First-principles data

When BaRhAgAs2 in I-4m2, #119 is calculated with DFT (PBE), the density of states within about 0.2 eV of the Fermi level is 0.742 states/eV per atom.

When wurtzite AlSb in P6_3mc, #186 is calculated with MACE-MPA-0 (machine-learned potential), the formation energy is -0.2 eV per atom. In the lab, AlSb (zincblende, F-43m) shows a formation enthalpy of -50.2 kJ/mol (300 K).

When Al4B2O in Cm, #8 is calculated with r2SCAN meta-GGA, the volume is 15 Å³ per atom.

When the (100) surface of FeB-type TiSi in Pnma (13.1 Å film) is calculated with DFT (PBE), the density of states within about 0.2 eV of the Fermi level is 0.557 states/eV per atom.

When Br incorporated on the Te sublattice in Mg2TeSe in P-4m2, #115 (1 out of 8) is calculated with DFT (PBE), the substitution energy is 0.6 eV.

We ran optB88-vdW on the neutral Zr vacancy in ZrTiN2 in R-3m, #166 (simulation box of 28 atoms) and found that its density of states within about 0.4 eV of the Fermi level is 0.293 states/eV per atom.

When Ti(0001) in P6/mmm, #191 (13.2 Å thin film) is calculated with DFT (PBEsol), the work function is 3.7 eV. Experiment gives Ti (P63/mmc) a work function of 4.45 eV ((0001) face).

We ran DFT-LDA on Zn incorporated on the Al sublattice (site 1 of 2) in InGaAlAs3 in Pm, #6 (1 out of 4) (remark: doubtful: it includes the strain energy of another functional's geometry) and found that its substitution energy is 1.1 eV.

We ran DFT (PBEsol) on CsAuICl2 in Fmmm and found that its density is 5.220 g/cm³, its mean distance to the nearest neighbour is 2.732 Å, its lattice constant a is 10.98 Å, its lattice constant b is 11.00 Å, its lattice constant c is 11.12 Å and its mean distance from Cl to its nearest neighbour is 2.332 Å.

We ran r2SCAN meta-GGA on PtNi3Ge2Si2 in P4mm, #99 ((001) biaxial strain, ε∥ = -1%) and found that its density of states within about 0.4 eV of the Fermi level is 0.281 states/eV per atom.

When SnSSe(110) in Imma, #74 (10.6 Å thin film) is calculated with PET-MAD-S 1.6 (machine-learned potential), the surface energy is 0.4 J/m².

When a neutral interstitial H atom in Ag2CuAl3 in P3m1, #156 (simulation box of 24 atoms) is calculated with DFT-LDA, the density of states within about 0.4 eV of the Fermi level is 0.294 states/eV per atom.

When Ta3NbS8 in P-3m1, #164 is calculated with r2SCAN+SOC (remark: doubtful: it includes the strain energy of another functional's geometry), the formation energy is -1.2 eV per atom.

We ran DFT (PBE) on Pd(110) (8.4 Å thin film) and found that its work function is 4.8 eV. In experiments on it, the work function is 5.07 eV (single crystal, (110) face, recommended from several methods).

We ran DFT (PBE) on L12 Fe3Pd(111) (8.6 Å thin film) and found that its net magnetic moment is 2.2 μB per atom.

We ran PET-OMat-S (machine-learned potential) on CoWP(001) in Pnma, #62 (13.5 Å thin film) and found that its surface energy is 2.3 J/m².

When a (001)-oriented film of CoAl6 (~13 Å thick, outermost Al replaced by Ga) is calculated with optB86b-vdW, the density of states within about 0.2 eV of the Fermi level is 0.448 states/eV per atom.

When Sn incorporated on the In sublattice in Zn3InGaO6 in R3m, #160 (1 out of 4) is calculated with MACE-MPA-0 (machine-learned potential), the substitution energy is 0.1 eV.

We ran DFT (PBEsol) on Mg incorporated on the Al sublattice in ScAlO3 in R3c, #161 (1 out of 8) and found that its substitution energy is 3.5 eV.

We ran r2SCAN+SOC on a neutral W-on-Mo antisite (site 3 of 3) in W3Mo5N8 in Cm (32-atom cell, from the pure elements) (remark: doubtful: it includes the strain energy of another functional's geometry) and found that its formation energy is 0.6 eV.

When TiRuNiAl(110) in P4mm, #99 (4.3 Å thin film) is calculated with DFT (PBE), the work function is 4.6 eV.

We ran DFT (PBE) on Sm(0001) in R-3m, #166 (6.1 Å thin film) and found that its mean distance to the nearest neighbour is 3.673 Å, its distance between the film's outermost nuclei is 2.946 Å and its shortest distance between two atoms is 3.673 Å.

We ran EAM (force field) on WMo6 in C2/m, #12 and found that its bulk modulus is 283 GPa.

We ran r2SCAN meta-GGA on a neutral interstitial H atom in In3GaAl2N6 in P3m1, #156 (36-atom supercell, referenced to the pure elements) and found that its formation energy is 1.9 eV.

We ran DFT (PBEsol) on GeSiC(11-20) in P3m1, #156 (6.6 Å thin film) and found that its mean distance to the nearest neighbour is 1.958 Å, its distance between the film's outermost nuclei is 6.693 Å and its shortest distance between two atoms is 1.818 Å.

When Sc2AlGaO6 in R3, #146 is calculated with DFT (PBEsol), the density is 4.531 g/cm³, the mean distance to the nearest neighbour is 1.957 Å, the mean distance from Al to its 6 nearest neighbours is 1.943 Å and the mean distance from Ga to its 6 nearest neighbours is 2.038 Å.

We ran DFT (PBEsol) on the (11-20) surface of PbSn in R-3m (10.2 Å film) and found that its mean distance to the nearest neighbour is 3.199 Å, its distance between the film's outermost nuclei is 8.339 Å and its shortest distance between two atoms is 3.148 Å.

We ran PET-OMat-S (machine-learned potential) on Ca3Zn6As3BiP2 in P31m and found that its bulk modulus is 54 GPa.

We ran r2SCAN meta-GGA on the neutral Cu vacancy (site 1 of 3) in SrHfCu10 in P6/mmm, #191 (36-atom supercell, referenced to the pure elements) and found that its formation energy is 1.4 eV.

When HfTiN2 in Pmmn, #59 is calculated with PET-OMAD-S (machine-learned potential), the lowest optical phonon at the zone centre (negative if imaginary) is 131.1 cm⁻¹.

When a sheet of WMo3O12 in Cm (2 layers) is calculated with DFT-LDA (remark: doubtful), the ionization potential is 8.7 eV.

We ran DFT (PBEsol) on InGa5As6(010) in Cm, #8 (12.2 Å thin film) and found that its mean distance to the nearest neighbour is 2.465 Å, its distance between the film's outermost nuclei is 11.01 Å and its shortest distance between two atoms is 2.436 Å.